Calculated properties

- WC-type NbN (P6̄m2), -2.4% biaxial strain in the (0001) plane: GGA-PBE V/N 10.5 Å³/atom [observed: unstrained NbN (P-6m2): volume 10.44 Å³/atom (diffraction)]